WC gives trigonal Al₂GaNP₂ (No. 156) (at 3 gigapascals) a calculated bandgap energy of 0.0 eV.
PW91 predicts that HgGeBi2 (P3m1) (remark: doubtful: it includes the strain energy of another functional's geometry) has a formation energy from the elements of 0.3 eV per atom.
PET-OMat-S (machine-learned potential) predicts that CsCl-type CoFe has an isotropic shear modulus μ (Hill approximation) of 78.63 GPa, an E_Hill of 205.7 GPa, a second-order elastic constant C11 of 232.4 GPa, a second-order elastic constant C12 of 151.6 GPa and a second-order elastic constant C44 of 122.5 GPa.
PBE+D3(BJ) gives orthorhombic ordered W₀.₂₅Mo₀.₇₅S₂ (No. 25) a volume of 17 Å^3/atom.
DFT-PBE predicts that cubic Hg₂AuBi (No. 216) has a formation energy from the elements of 0.2 eV per atom.
PBE+SOC gives SnSi2CGe2 (P3m1) a mean density of states in a window of roughly ±0.2 eV centred on E_F of 0.271 states/eV per atom.
TPSS gives monoclinic TiPd₃Si₃Ge (No. 6) a mean density of states in a window of roughly ±0.2 eV centred on E_F of 0.510 states/eV per atom.
DFT-PBEsol gives tetragonal Pb₂TiSnO₆ (No. 123) a theoretical density of 8.774 g/cc, a mean nearest-neighbour distance of 2.131 Å, a lattice parameter along the a axis of 4.010 Å, a cell parameter along the c axis of 7.967 Å and an average of the 12 shortest interatomic distances from the Pb site of 2.830 Å.
HSE06@PBE predicts that cubic ordered CdSe₀.₅S₀.₅ (No. 216) has a calculated bandgap energy of 1.5 eV.
DFT-PBEsol gives hexagonal CrFePt₂P₂ (No. 189) (remark: doubtful: it includes the strain energy of another functional's geometry) a formation energy from the elements of -0.3 eV per atom.
DFT-PBE predicts that hexagonal MoReS₄ (No. 187) (at the lattice parameters of MoReSe₄) has a mean density of states in a window of roughly ±0.2 eV centred on E_F of 0.471 states/eV per atom.
DFT-PBE gives ZnHgSTe (P4/mmm) a mean density of states in a window of roughly ±0.2 eV centred on E_F of 0.352 states/eV per atom and an average band velocity magnitude at E_F of 7.483 10⁵ m/s.
DFT-PBEsol gives a free-standing 2D crystal of WSeTe (ε_biax = -0.5% in plane) (remark: without LO-TO splitting) a top zone-centre optical mode of 285 cm^-1.
r2SCAN+rVV10 gives epsilon-Cu3Sn (Pmmn) (-1.2% biaxial strain in the (001) plane) a mean density of states in a window of roughly ±0.2 eV centred on E_F of 0.254 states/eV per atom, an E(ε) − E(0) of 2.267 meV per atom and an average in-plane normal stress (+ tensile, − compressive) of -2.026 GPa.
mBJ gives trigonal Mg₂HgPAs (No. 156) a m_e* of 0.24 m₀.
DFT-PBEsol gives tetragonal TlGaSeTe (No. 132) a formation energy from the elements of -0.4 eV per atom.
DFT (LDA) gives Si5C2Ge3 (I-4m2) a mean density of states in a window of roughly ±0.2 eV centred on E_F of 0.130 states/eV per atom.
HSE06@PBE predicts that AlB5N6 (P-62m) (+1.5% uniaxial strain along [1-100]) has a calculated minimum direct energy gap of 5.204 eV.
DFT-PBEsol predicts that In2Ga5N7 (I-4m2) (+1.6% biaxial strain in the (001) plane, other dimensions held) has a mean nearest-neighbour distance of 2.006 Å, a shortest center-to-vertex distance in the Ga coordination polyhedron of 1.979 Å and a d_max from Ga to its first coordination shell of 1.987 Å.
DFT-PBE gives cubic Ca₃Cd (No. 225) a mean density of states in a window of roughly ±0.2 eV centred on E_F of 0.976 states/eV per atom and an average band velocity magnitude at E_F of 2.888 10⁵ m/s.
PW91 gives trigonal ordered Si₀.₅Ge₀.₅ (No. 156) (under uniaxial strain of +1.5% in the [0001] direction) a volume of 22 Å^3/atom.
DFT-PBE predicts that monoclinic Zn₂PbBi (No. 6) has a lattice parameter along the a axis of 4.329 Å, a cell parameter along the b axis of 4.237 Å, a cell parameter along the c axis of 5.721 Å, a theoretical density of 9.289 g/cc, a mean nearest-neighbour distance of 2.834 Å and a conventional unit-cell parameter β of 111.3 deg.
GFN1-xTB (tight binding) gives trigonal ordered WS₀.₂₅Se₁.₇₅ (No. 156) ((0001) in-plane biaxial strain of +2.4%) a harmonic average of the effective mass of holes over crystal directions of 0.719 m₀, an E(ε) − E(0) of 13.05 meV per atom and an average in-plane normal stress (+ tensile, − compressive) of 4.525 GPa.
Experiment gives unstrained LiTaO3 (R3c) a volume of 10.56 Å³/atom (diffraction). PET-OMat-S (machine-learned potential) gives LiNbO3-type lithium metatantalate ((0001) in-plane biaxial strain of +1.2%) a volume of 11 Å^3/atom.